HfAuCuAl [F-43m] | MACE-MPA-0 (machine-learned potential) | atomic volume: 16.5 Å³ per atom
alpha-cristobalite GeO2 [P41212], -1.5% biaxial strain in the (100) plane | PBEsol | atomic volume: 14.5 Å³ per atom [lab value: unstrained GeO2 (P42/mnm): volume = 9.21 Å³/atom (diffraction)]
Ag2VPO6 [C2/m], at 2 GPa | r2SCAN | atomic volume: 11.9 Å³ per atom [lab value: Ag2VPO6 (C2/m) at ambient pressure: volume = 12.33 Å³/atom (diffraction)]
Zr2S [P6_3/mmc], -0.75% [0001] uniaxial strain | HSEsol | atomic volume: 19.6 Å³ per atom
In3GaS3Se3 [R3] | SevenNet-l3i5 (machine-learned potential) | atomic volume: 23.9 Å³ per atom
InGa2AlO6 [R-3], under biaxial strain of +0.75% in the (0001) plane | r2SCAN+D3(BJ)-ATM | atomic volume: 10.5 Å³ per atom
NaRhSSe [R3m] | N12 | atomic volume: 19.0 Å³ per atom
GeInF5 [C2/c] | r2SCAN | atomic volume: 15.6 Å³ per atom
BaMgAs2 [P-6m2] | PBEsol | atomic volume: 27.4 Å³ per atom
CdZn2S3 [I-4m2], under biaxial strain of +1.5% in the (001) plane | r2SCAN | atomic volume: 21.6 Å³ per atom
BSeCl [Amm2], -1% [010] uniaxial strain | PET-OMAD-S+D3(BJ) (machine-learned potential) (remark: doubtful: it relaxed to a cell whose proportions differ from the given one's by over 8%) | atomic volume: 22.1 Å³ per atom
CsOsF6 [R-3], +1.5% [1-100] uniaxial strain | HSE06 (remark: doubtful: two programs disagree under PBEsol) | atomic volume: 19.9 Å³ per atom